Simulation summary

Sr2GaSiN in P21/m | r²SCAN (remark: doubtful: the gap is so narrow that the bands may be inverted) | hole eff. mass (directional harmonic avg.) 0.247 mₑ
Hf2Ni4ZnAl in P-3m1, (10-10) surface, 3.5 Å film | r²SCAN | surface energy per unit area 2.67 J m-2
La₂OS₂, (010)-oriented film, thickness: approx. 8 Å, indexing: ordered cell | HSE | electron affinity 2.33 eV
NiIrScY in F4̄3m, (110) face, 4.6 Å thick | GGA-PBEsol | work function φ 3.15 eV
PdIn2 in I4/mcm, (100) surface, 13.1 Å film | v2-sregTM | DOS within ~0.2 eV of EF 0.423 states/eV per atom
BeZn3S2Se2 in Cmm2, neutral Se vacancy, 32-atom cell, from the pure elements | HSE (remark: doubtful: it includes the strain energy of another functional's geometry) | formation energy 3.39 eV
SrYAu2Zn2 in P-3m1, (11-20) surface, 6.8 Å film | r²SCAN | work function φ 3.37 eV
Ga₅CrTi₆ in Immm, (001) face, 12.0 Å thick | PBEsol+DMFT | highest long-lived on-site d-electron moment in the paramagnetic (PM) phase 0.496 Bohr magnetons | largest instantaneous d-shell magnetic moment 2.040 Bohr magnetons | quasiparticle mass enhancement 1/Z 1.288
MnAgO₄ in P2₁/c, (010) face, 4.2 Å thick | HSE | theoretical minimum vertical band gap 2.772 eV
MoV₂B₄ in Immm, Ga replacing B (9-fold site), on 1 of 20 sublattice sites | HSE12s | DOS within ~0.4 eV of EF 0.323 states/eV per atom
Bi₂In₃Ba₂ in C2/m | GGA-PBEsol | B0 35 GPa
Al₄CuPd₂ in P4/mmm, Ge replacing Al, on 1 of 16 sublattice sites | r²SCAN | DOS within ~0.4 eV of EF 0.275 states/eV per atom
β-AlAgO₂, Li replacing Al, on 1 of 8 sublattice sites | HSE | theoretical largest energy gap near the Fermi level 1.314 eV | theoretical HOMO-LUMO gap 0.624 eV | total magnetic moment per cell 2 Bohr magnetons | maximum local spin moment 0.320 Bohr magnetons; vs experimental value: undoped AlAgO2 (Pna21): band gap = 2.83 eV
MgSb2F8 in C2/m | SCAN (remark: doubtful: it includes the strain energy of another functional's geometry) | enthalpy of formation -2.84 eV per atom
CuCo₄Sc₅ in P4/mmm, (110) face, 8.7 Å thick | r²SCAN+rVV10 | work function φ 3.95 eV
SnInLa₄Ge₄ in P4/m | r²SCAN | V/N 26.5 Å^3/atom
Nb₄HfN₅ in I4/m, (100) face, 14.1 Å thick | GGA-PBEsol | DOS within ~0.2 eV of EF 0.337 states/eV per atom
ZnSnSSe in R3m, 2D sheet, 3-layer-thick film | rev-vdW-DF2 | mean nearest-neighbor separation 2.503 angstrom | vertical distance between the top and bottom atoms 20.78 angstrom | mean spacing of neighbouring layers 7.950 angstrom
AlPt₂Mg in I4/mmm, neutral Al vacancy, 32-atom host supercell | r²SCAN | mean outward displacement of first-shell atoms from the defect site -0.015 angstrom | max. displacement of host atoms 0.215 angstrom
NiLaSiN in P4/nmm | DFT-LDA | theoretical Eg 0.00 eV
rhombohedral CrCl₃ | rev-vdW-DF2 | maximum local spin moment 2.842 Bohr magnetons | E_MCA (positive: easy axis, negative: easy plane) 0.008 meV/atom | K_MCA (> 0 for an easy axis) 0.055 MJ/m³ | orbital part of the moment on the most strongly magnetic element -0.021 Bohr magnetons; vs experimental value: ordered moment = 2.86 μB (for Cr, at 5.5 K, by neutron diffraction, on a single crystal)
Nb₂MgS₄ in Pnnm, (001) face, 6.7 Å thick | TASK | electron affinity 3.53 eV
ordered Hf₀.₅Zr₀.₅TaNb in Cm | DFT-LDA (remark: doubtful: it includes the strain energy of another functional's geometry) | excess enthalpy over a mechanical mixture of P3m1 HfTaNb and P3m1 ZrTaNb 0.858 meV/atom
chalcopyrite SnCdP₂ | GGA-PBEsol | theoretical largest energy gap near the Fermi level 0.360 eV | theoretical HOMO-LUMO gap 0.360 eV; vs experimental value: band gap = 1.16 eV (300 K, reflectance spectra)